1. Au2Sn2O3 (P1): r2SCAN+rVV10 average volume per atom 14.6 Å³/atom
2. Cr5Co11Ga8 (P-42m): r²SCAN theoretical band gap 0.00 eV
3. PbTiO3 (lead titanate) (Pbcm): r²SCAN net magnetization 0.00 Bohr magnetons per atom
4. Sc3Fe3GaGe2 (P-62m): r²SCAN (remark: the magnetic order is undecided) highest magnetic moment on any atom 2.84 μ_B, μ_0M 0.00 T, Fermi-level spin polarization magnitude 0.00 %, energy gain of the FM state over the most stable alternative spin configuration -3 meV per magnetic atom
5. ZnAl2S4 (zinc thioaluminate) (P1): r²SCAN net magnetization 0.00 Bohr magnetons per atom
6. FeRuSi2 (P2_1): r²SCAN average volume per atom 12.3 Å³/atom
7. TiAs (titanium arsenide) (P6_3/mmc): r²SCAN energy released on H2 uptake 0.39 eV per molecule, gravimetric H2 uptake in the first step 0.82 %
8. ReFePt2 (I4/mmm), double counting: fixed, kelvin: 600: r2SCAN+DMFT at 600 K with a fixed double counting magnetic-ion character at the poorer band edge in DMFT, set to 0 if gapless or if a wide band determines the gap 0.00 %
9. TiV2O6 (Pbcn): r2SCAN+U average volume per atom 10.0 Å³/atom
10. Ba3ScInN4 (P-1): r²SCAN mass density 4.75 g/cc, E_hull (compound itself excluded from the hull) 110 meV per atom, atomisation energy per atom 4.41 eV atom⁻¹, total DOS at the Fermi energy 0.24 per eV per atom
11. W2B (I4/mcm), (101) surface: GGA-PBEsol surface energy γ 3.67 J m⁻²
12. Mn4VO5 (I4/m): r2SCAN+U mass density 5.40 g/cc, E_hull (compound itself excluded from the hull) 30 meV per atom
13. MoB2O6 (P1): HSE theoretical band gap 4.26 eV
14. V3O4F2 (Pmn2_1): r2SCAN+U theoretical min. direct gap 0.55 eV
15. NiScSe (P2/m): r2SCAN+rVV10 average volume per atom 17.8 Å³/atom
16. Ra2Sb2Te3 (R-3m), (01-18) surface: r2SCAN+rVV10 surface energy γ 0.42 J m⁻²
17. LiCo2O4 (C2/c), double counting: fixed, bands: pbesol, kelvin: 600: PBEsol+DMFT at 600 K with a fixed double counting magnetic-ion character at the poorer band edge in DMFT, set to 0 if gapless or if a wide band determines the gap 0.00 %
18. PtTh2H3O2 (Immm): r2SCAN+rVV10 net magnetization 0.00 Bohr magnetons per atom
19. NiZrWN4 (P2/c): r²SCAN atomisation energy per atom 6.05 eV atom⁻¹
20. Co2B6O9ClF2(NO3) (R3): r2SCAN+U+rVV10 bulk modulus B 70 GPa
21. (210) La7Bi2Br6 surface (Fm-3m): r²SCAN surface energy γ 0.47 J m⁻²
22. NiFeHfO5 (P2_1/c): r2SCAN+U net magnetization 0.00 Bohr magnetons per atom
23. Sc4Mg3Ag3 (P4mm): r²SCAN average volume per atom 20.9 Å³/atom
24. Nb2Cu2B (Cm): r²SCAN net magnetization 0.00 Bohr magnetons per atom
25. YMnScS4 (Imma), (001) surface: r²SCAN surface energy γ 0.62 J m⁻²
26. (100) orthorhombic erbium cobaltite surface, no spin: r2SCAN+rVV10 surface energy γ 2.22 J m⁻²
27. ZnPtS2 (P4_2/mmc): r2SCAN+rVV10 mass density 7.11 g/cc, E_hull (compound itself excluded from the hull) 101 meV per atom, atomisation energy per atom 4.13 eV atom⁻¹
28. defect chalcopyrite mercury thiogallate (I-4): r²SCAN average volume per atom 22.8 Å³/atom; vs measured: volume = 22.21 Å³/atom (diffraction)
29. LuCuCo2O4 (P-3m1): r2SCAN+U highest magnetic moment on any atom 2.48 μ_B, μ_0M 0.00 T, energy gain of the FM state over the most stable alternative spin configuration -32 meV per magnetic atom
30. K2O (potassium oxide) (Pnma): DD-RSH-CAM theoretical band gap 5.46 eV
31. Co4Ni3B3 (P6_3mc), double counting: fixed, bands: r2scan, kelvin: 600: r2SCAN+DMFT at 600 K with a fixed double counting, paramagnetic DMFT-calculated electronic gap of the paramagnet 0.0 eV, largest long-time local moment (z component, paramagnetic DMFT) 0.37 μ_B, largest DMFT instantaneous on-site magnetic moment (z component) 1.45 μ_B
32. NiWS4 (Ibam): r2SCAN+rVV10 formation energy per atom -0.43 eV atom⁻¹